We ran r2SCAN on Sr4Al6O12(SO4) (I-43m) and found that its volume is 15 Å³ per atom. Measurements on Sr4Al6O12(SO4) (I-43m) find a volume of 15.38 Å³/atom (diffraction).